- hexagonal diamond silicon in P6₃/mmc: DFT-PBE cell volume per atom 20.4 Å3/atom [observed: Si (Fd-3m): volume = 20.02 Å³/atom (300 K, diffraction)]
- ordered Sn₀.₃₇₅Si₀.₁₂₅Ge₀.₅ in Cm, (001) plane strained biaxially by -0.5%: DFT (r2SCAN) cell volume per atom 26.7 Å3/atom
- ordered In₀.₅Ga₀.₅N in P3m1, (0001) plane strained biaxially by +1.5%: PET-OMAD-S (machine-learned potential) cell volume per atom 13.7 Å3/atom
- diphosphorus triselenide in P2₁/c: PBE+D3(BJ) cell volume per atom 24.6 Å3/atom
- ordered NbAs₀.₅P₀.₅ in Imm2, (001) plane strained biaxially by +2%: AM05 cell volume per atom 16.7 Å3/atom
- titanium molybdenum carbide (Ti₅MoC₆) in C2/m: GFN1-xTB (tight binding) cell volume per atom 9.8 Å3/atom
- lithium bismuth vanadium oxide (LiBiV₄O₁₂) in P-1, at 10 GPa: LDA+U cell volume per atom 10.3 Å3/atom
- ordered Hf₀.₂₅Zr₀.₇₅S₂ in P4/mmm, at 5 GPa: PET-OMat-S (machine-learned potential) cell volume per atom 19.6 Å3/atom
- sodium rhodium oxide (Na₄RhO₄) in I4/m: DFT-PBE cell volume per atom 13.9 Å3/atom
- iron cobalt boride (FeCoB₂) in Amm2: PET-OMat-S (machine-learned potential) cell volume per atom 7.9 Å3/atom
- molybdenum platinum silicide (MoPt₂Si₃) in Pmc2₁, +1% uniaxial deformation along [100]: DFT-PBEsol cell volume per atom 14.6 Å3/atom [observed: unstrained MoPt2Si3 (Pmc21): volume = 14.57 Å³/atom (293 K, diffraction)]
- AlIn3N4 in Cm, -2.25% biaxial strain in the (010) plane: PET-OMAD-S+D3(BJ) (machine-learned potential) cell volume per atom 13.5 Å3/atom
- indium vanadium telluride (InVTe₄) in P-6m2, ferromagnetic (0001) planes stacked antiferromagnetically: PBE+D3(BJ) cell volume per atom 26.4 Å3/atom
- ordered Ta₀.₅Nb₀.₅N in Pmmn: DFT (r2SCAN) cell volume per atom 10.7 Å3/atom
- potassium cadmium phosphide (K₄CdP₂) in R-3m: DFT (r2SCAN) cell volume per atom 36.1 Å3/atom
- tin zinc arsenide (Sn₃Zn₃As₄) in P-42m: PET-OMat-S (machine-learned potential) cell volume per atom 26.4 Å3/atom